Calculated properties

| Formula | Symmetry | Case | Method | Remark | Result | lab value |
|---|---|---|---|---|---|---|
| Pb6Se5Te | Pmmm, #47 | S_Se defect (site 2 of 3), 1 out of 20 | HSE06 | - | calculated largest eigenvalue gap in the neighborhood of the Fermi level 0.629 eV; calculated E_LUMO − E_HOMO 0.629 eV | - |
| SiO2 | P1, #1 | Nb_Si defect (site 2 of 4), with 5% niobium | PBEsol | - | calculated largest eigenvalue gap in the neighborhood of the Fermi level 3.932 eV; calculated E_LUMO − E_HOMO 0.904 eV | undoped SiO2 (phase not stated): band gap = 8.8 eV (approximate value) |
| CuSnAsS4 | Imma | neutral Sn vacancy, 28-atom cell | HSE06 | - | calculated largest eigenvalue gap in the neighborhood of the Fermi level 0.544 eV; calculated E_LUMO − E_HOMO 0.000 eV | - |
| Mg2CdZn4O7 | Cm | - | HSE06 | - | calculated largest eigenvalue gap in the neighborhood of the Fermi level 2.679 eV; calculated E_LUMO − E_HOMO 2.679 eV | - |
| MoBr3 | Pmmn, #59 | neutral V_Br defect (site 3 of 4), 32-atom simulation cell | r²SCAN+rVV10 | doubtful | calculated largest eigenvalue gap in the neighborhood of the Fermi level 0.972 eV | - |
| Hg2Zn4SeTe5 | P3m1 | neutral Te vacancy (site 2 of 5), 48-atom cell | HSE06 | - | calculated largest eigenvalue gap in the neighborhood of the Fermi level 0.757 eV; calculated E_LUMO − E_HOMO 0.757 eV | - |
| ferroelectric LiNbO3 | R3c | H substituting for O, 1 in 24 | HSE06 | doubtful | calculated largest eigenvalue gap in the neighborhood of the Fermi level 3.713 eV; total magnetization of the cell 1 μ_B; largest local magnetic moment (spin contribution) 0.277 μ_B | undoped LiNbO3 (R3c): optical gap = 3.9 eV (single crystal) |
| Sn4GeSi3 | Amm2 | neutral Ge-on-Si antisite (next to 2 Si and 2 Sn), 32-atom cell | HSE06 | - | calculated largest eigenvalue gap in the neighborhood of the Fermi level 0.523 eV; calculated E_LUMO − E_HOMO 0.523 eV | - |
| RuCs2Cl6 | Fm-3m, #225 | Sr_Cs defect, 1 out of 8 | HSE06 | doubtful | calculated largest eigenvalue gap in the neighborhood of the Fermi level 1.113 eV; calculated E_LUMO − E_HOMO 1.113 eV | - |
| Sr2MnAsO6 | I4/m | Br substituting for O (site 1 of 2), 1 in 24 | HSE06 | - | calculated largest eigenvalue gap in the neighborhood of the Fermi level 0.424 eV; calculated E_LUMO − E_HOMO 0.000 eV; total magnetization of the cell 17 μ_B; largest local magnetic moment (spin contribution) 3.996 μ_B | - |
| ordered PbS0.6Se0.2Te0.2 | Imm2, #44 | - | HSE06 | - | calculated largest eigenvalue gap in the neighborhood of the Fermi level 0.668 eV; calculated E_LUMO − E_HOMO 0.668 eV | - |
| Y4Ba3O9 | R3, #146 | Pt_Y defect (site 2 of 4), 1 out of 8 | HSE06 | - | calculated largest eigenvalue gap in the neighborhood of the Fermi level 2.793 eV; calculated E_LUMO − E_HOMO 1.584 eV; total magnetization of the cell 1 μ_B; largest local magnetic moment (spin contribution) 0.520 μ_B | undoped Y4Ba3O9 (R3): band gap = 5.59 eV (powder, diffuse reflectance) |
| chalcopyrite GaCuTe2 | - | - | HSEsol | - | calculated largest eigenvalue gap in the neighborhood of the Fermi level 1.469 eV; calculated E_LUMO − E_HOMO 1.469 eV | band gap = 1.23 eV (chalcopyrite) |
| VBiMnO5 | P1, #1 | - | HSE06 | - | calculated largest eigenvalue gap in the neighborhood of the Fermi level 3.428 eV; calculated E_LUMO − E_HOMO 3.428 eV; largest local magnetic moment (spin contribution) 4.381 μ_B | VBiMnO5 (P-1): band gap = 1.8 eV (powder, diffuse reflectance) |
| wurtzite MgTe | - | Ge_Te defect, 1 out of 18 | HSE06 | doubtful: the run may have ended in a false, metastable or unconverged electronic or spin state | calculated largest eigenvalue gap in the neighborhood of the Fermi level 1.285 eV; calculated E_LUMO − E_HOMO 0.000 eV | undoped MgTe (β, wurtzite, P63mc): band gap = 3.49 eV (direct) |
| ordered CdIn0.5Al1.5O4 | Cm, #8 | - | HISS | - | calculated largest eigenvalue gap in the neighborhood of the Fermi level 3.806 eV; calculated E_LUMO − E_HOMO 3.806 eV | - |
| In2AgNaTe4 | I-42m, #121 | - | HISS | - | calculated largest eigenvalue gap in the neighborhood of the Fermi level 1.424 eV; calculated E_LUMO − E_HOMO 1.424 eV | - |
| V5O12 | P1, #1 | - | HSEsol | doubtful | calculated largest eigenvalue gap in the neighborhood of the Fermi level 1.919 eV | - |
| Bi2O2S | C2/c, #15 | - | HSE06 | - | calculated largest eigenvalue gap in the neighborhood of the Fermi level 2.000 eV; calculated E_LUMO − E_HOMO 2.000 eV | - |
| TiCuO3 | P-1, #2 | - | HSEsol | - | calculated largest eigenvalue gap in the neighborhood of the Fermi level 3.357 eV; calculated E_LUMO − E_HOMO 3.357 eV; largest local magnetic moment (spin contribution) 0.750 μ_B | - |
| ScAlN2 | Pm | - | M06 | - | calculated largest eigenvalue gap in the neighborhood of the Fermi level 5.195 eV; calculated E_LUMO − E_HOMO 5.195 eV | - |
| Ge2Si3 | I41 | - | SCAN+rVV10 | - | calculated largest eigenvalue gap in the neighborhood of the Fermi level 0.721 eV; calculated E_LUMO − E_HOMO 0.721 eV | - |
| LuKO2 | P6_3/mmc, #194 | neutral H_i defect, 32-atom simulation cell | PBEsol | - | calculated largest eigenvalue gap in the neighborhood of the Fermi level 2.757 eV; calculated E_LUMO − E_HOMO 0.000 eV | - |
| ordered Cd0.875Hg0.125S0.875Se0.125 | R3m, #160 | neutral Se_S defect (site 6 of 7), 48-atom simulation cell | HISS+SOC | - | calculated largest eigenvalue gap in the neighborhood of the Fermi level 1.310 eV; calculated E_LUMO − E_HOMO 1.310 eV | - |
| MgO | Ibam, #72 | S_O defect (site 1 of 3), 1 out of 24 | HSE06 | - | calculated largest eigenvalue gap in the neighborhood of the Fermi level 4.339 eV; calculated E_LUMO − E_HOMO 4.339 eV | undoped MgO (Fm-3m): band gap = 7.77 eV |
| In2Ga2SnO8 | C2/m | neutral In-on-Ga antisite, 39-atom cell | HSE06 | doubtful: it relaxed to a cell whose proportions differ from the given one's by over 8% | calculated largest eigenvalue gap in the neighborhood of the Fermi level 3.155 eV; calculated E_LUMO − E_HOMO 3.155 eV | - |
| CrLaF6 | Fm-3m, #225 | neutral Cu_i defect, 32-atom simulation cell | PBEsol | doubtful: two programs disagree under PBEsol | calculated largest eigenvalue gap in the neighborhood of the Fermi level 0.676 eV; calculated E_LUMO − E_HOMO 0.676 eV | - |
| Ga4PAs2Sb | Pm | Ge substituting for As (site 1 of 2), 1 in 8 | r2SCAN | - | calculated largest eigenvalue gap in the neighborhood of the Fermi level 0.231 eV; calculated E_LUMO − E_HOMO 0.000 eV | - |
| CuTl2AsO4 | P2_1, #4 | - | r2SCAN | - | calculated largest eigenvalue gap in the neighborhood of the Fermi level 1.954 eV; calculated E_LUMO − E_HOMO 1.954 eV | - |
| monoclinic Cu2SiS3 | Cc | Sn substituting for Si, 1 in 6 | r²SCAN+SOC | - | calculated largest eigenvalue gap in the neighborhood of the Fermi level 0.984 eV; calculated E_LUMO − E_HOMO 0.984 eV | undoped Cu2SiS3 (Cc): band gap = 2.56 eV (powder) |
| In3BiSe6 | P2_1/m, #11 | Pb_In defect (site 2 of 3), 1 out of 12 | HSE06 | doubtful: a missing or small moment may come from starting with too little spin, or none | calculated largest eigenvalue gap in the neighborhood of the Fermi level 0.874 eV; calculated E_LUMO − E_HOMO 0.000 eV; total magnetization of the cell 0.000 μ_B; largest local magnetic moment (spin contribution) 0.000 μ_B | - |
| Sb2AsS2 | C2/m, #12 | Ru_Sb defect (3-fold site), 1 out of 12 | LDA | - | calculated largest eigenvalue gap in the neighborhood of the Fermi level 0.257 eV; calculated E_LUMO − E_HOMO 0.000 eV | - |